Calculated properties

compound, symmetry, system, method, remark, result, lab value
alpha-iron, -, -, DFT (LDA), -, Debye temperature (elastic) 551.8 K, "Debye temperature = 470 K (α (bcc), ferromagnetic)"
MgZnO₂, P3m1, -1.5% biaxial strain in the (0001) plane, HSE06@PBE, -, calculated VBM–CBM gap 3.60 eV, Mg0.5Zn0.5O (alloy): band gap = 4.5 eV (film)
CrTiNbN₃, P-3m1, +3.6% uniaxial strain along [0001], RPBE, -, net spin moment 0.38 μB per atom, -
SnSi₂O₆, C2, +2% uniaxial strain along [100], rigid-ion Morse (force field), -, atomic volume 15.0 Å^3/atom, -
Co₃Pd, C2/m, +0.75% biaxial strain in the (001) plane, DFT (PBEsol), -, cell parameter a 8.859 Å; lattice constant b 5.139 Å; unit cell dimension c 4.352 Å; crystallographic density Dx 10.07 g/cm^3; nearest-neighbor distance averaged over all atoms 2.444 Å; minimum distance from Co to its nearest neighbors 2.402 Å, -
BAs, -, sheet, HSE06@PBE, -, electron affinity χ 3.93 eV, -
GeSi₅C₆, P3m1, -, DFT (PBE), -, cell parameter a 3.121 Å; unit cell dimension c 15.32 Å; crystallographic density Dx 3.662 g/cm^3; nearest-neighbor distance averaged over all atoms 1.902 Å; minimum distance from Ge to its nearest neighbors 1.937 Å; distance from Ge to its farthest first-shell neighbor 2.003 Å, -
Sn3Ge5S4Se4, -, "sheet, +1% biaxial strain in its plane", DFT (LDA), -, hole effective mass (harmonic mean over directions) 0.221 m₀, -
K₂TaNbO₆, R3m, "-2.25% biaxial strain in the (0001) plane, other dimensions held", rev-vdW-DF2, -, calculated direct band gap 1.794 eV, -
cadmium fluoride, P4₂/mnm, -2.4% biaxial strain in the (001) plane, PET-MAD-S 1.6 (machine-learned potential), -, strain energy Es 4.932 meV per atom; ⟨σ∥⟩ (tension positive) -2.226 GPa, -
copper(II) sulfide, P6₃mc, -, PET-MAD-S 1.6 (machine-learned potential), -, atomic volume 17.3 Å^3/atom, CuS (P63/mmc): volume = 16.97 Å³/atom (diffraction)
FeAu₇, I4/mmm, -1% uniaxial strain along [110], EAM (force field), -, atomic volume 16.2 Å^3/atom, -
Sb₂SeTe₂, -, "nanosheet, +0.75% biaxial strain in its plane", DFT (LDA), doubtful, ionization potential 5.62 eV, -
Rb2MoO4, Fd-3m, -, DFT (PBEsol), -, softest optical mode frequency at q = 0 (negative if unstable) 29.25 cm^-1; mean electronic dielectric constant ε∞ 2.891; n∞ (orientational average) 1.700; optical anisotropy Δn (ne − no) 0.000, -
niobium diselenide, -, nanosheet, DFT (PBEsol), -, nearest-neighbor distance averaged over all atoms 2.586 Å; separation of the outermost nuclei along the surface normal 3.341 Å; cell parameter a 3.419 Å; mean Nb-site bond distance (CN = 6) 2.586 Å, -
In2GaPAs2, Cm, -1% uniaxial strain along [001], DFT (PBEsol), -, strain energy Es 0.743 meV per atom; uniaxial stress σ (positive in tension) -0.913 GPa, -